Computed values

crystal, symmetry, case, experimental value, method, result
CaThN₂, "R3̄m, #166", -, -, "HSE06 with spin-orbit coupling where it matters, at 300 K", density-of-states mass of the holes in HSE06 2.59 mₑ
Ta₁₈Nb₈HgBi₄, "P4/mmm, #123", -, -, r2SCAN, shear modulus 25 GPa; Young's modulus 65 GPa
NiP(2 2 1) surface, "Cmc2₁, #36", without spin polarization, -, r2SCAN, surface energy 1.13 J/m²
Mg₇Zn₄RuF₂₄, "Pmmm, #47", hydrogen at an interstitial site, -, "the study of a defect (r2SCAN, against HSE06's band edges)", "defect's formation energy in mid-gap, under the growth that favours it 1.75 eV"
RbNaSn₂O₂F₆, "Pnma, #62", -, -, HSE06, formation energy -2.46 eV per atom
Na3LiBi4O12, P21/m, -, -, r2SCAN+rVV10, net magnetic moment 0.00 μB per atom
BaCa₃N₂F₂, "P2/c, #13", -, -, DD-RSH-CAM, calculated band gap by DD-RSH-CAM 3.62 eV
defect chalcopyrite CdAl₂S₄, -, -, "band gap = 4.2 eV (tetragonal, approximate), band gap = 3.82 eV (single crystal, 295 K, transmittance and reflectance), density = 3.06 g/cm³ (thiogallate)", HSEsol, calculated least direct gap 4.01 eV; calculated band gap with spin-orbit coupling 3.96 eV; density 3.16 g/cm³